DFT results

When monoclinic Sc5Al3N8 (C2/m, monoclinic) is calculated with HSEsol, the calculated smallest direct gap is 1.548 eV. We ran r2SCAN on InAsO4 (P3121) and found that its calculated smallest direct gap is 3.102 eV. We ran mBJ on tetragonal Hf3ZrO8 (P-4m2, tetragonal) (biaxial ε∥ = -3%, (001) plane) and found that its calculated smallest direct gap is 5.603 eV. We ran GW (G0W0 from PBE) on monoclinic AlCl3 (C2/m, monoclinic) (-0.5% strain applied along the [010] axis) and found that its calculated smallest direct gap is 7.947 eV. When orthorhombic GeSiO4 (C222_1, orthorhombic) (uniaxially strained by +2% along [001], zero transverse strain) is calculated with HSE06@PBE, the calculated smallest direct gap is 6.321 eV. We ran PBEsol+D3(BJ) on hexagonal Ga2TeSe (P6_3mc, hexagonal) (biaxial ε∥ = -1.5%, (0001) plane) and found that its calculated smallest direct gap is 0.503 eV. In the lab, GaTe0.5Se0.5 (alloy, monoclinic, C2/m) shows a band gap of 1.8 eV (nanostructure, photoluminescence). We ran r2SCAN+rVV10 on ilmenite AgSbO3 (R-3, rhombohedral) and found that its calculated smallest direct gap is 0.540 eV. As measured, AgSbO3 (Fd-3m) has a band gap of 2.3 eV (powder, spectroscopic ellipsometry). When tetragonal Cu3VO4 (I-42m, tetragonal) is calculated with HSE06+D3(BJ), the calculated smallest direct gap is 2.000 eV. Measurements on Cu3VO4 (I-42m) find an optical gap of 1.17 eV (roughly, at an unstated temperature, by diffuse reflectance, on a powder).